Calculated properties

PBEsol+U run on MnMg4O5 [R-3m, #166], +1.6% uniaxial strain parallel to [0001] finished: largest spin moment on one atom = 4.653 μB
PBE run on rutile hafnia finished: formation energy = -3.44 eV/atom; vs expt.: HfO2 (P21/c): formation enthalpy = -1145 kJ/mol, or -3.955 eV/atom (298 K, Barin thermochemical tables)
PET-OMat-S (machine-learned potential) run on Mg2Nb [Fddd] finished: volume = 22.0 Å³/atom
r2SCAN run on In4N2PSb [Cm] finished: volume = 22.2 Å³/atom
PBEsol run on TaNb3CP3 [R3m] finished: density of states within about 0.2 eV of the Fermi level = 0.543 states/eV per atom
PBEsol run on LaAsP2 [C2/m, #12], (010) in-plane biaxial strain of +3% finished: longest distance from P to its first shell of neighbours = 2.417 Å, strain normal to the (010) plane = -2.357 %
PBE run on T′-La2PdO4 [I4/mmm], at 8 GPa (remark: doubtful) finished: density of states within about 0.2 eV of the Fermi level = 0.328 states/eV per atom
r2SCAN run on TaPbSe2 [P-6m2] finished: density of states within about 0.2 eV of the Fermi level = 0.416 states/eV per atom, mean Fermi velocity = 5.310 10⁵ m/s
mBJ run on nickel(II) titanate [R3c, #161] finished: mean electron effective mass = 1.99 m_e
PBEsol run on spinel Rh2MgO4 finished: lattice constant a = 8.524 Å, density = 6.309 g/cm³, mean distance to the nearest neighbour = 2.016 Å, shortest distance from Mg to its first shell of neighbours = 2.006 Å, longest distance from Mg to its first shell of neighbours = 2.006 Å; vs expt.: a = 8.527 Å (spinel)
PBE+U run on Mn3Sc2LuO9 [P63cm, #185] finished: formation energy = -3.03 eV/atom
PBE run on VNbTaN3 [P-6m2, #187], P-6m2-type order, 0% pairs of dissimilar atoms finished: formation energy = -1.12 eV/atom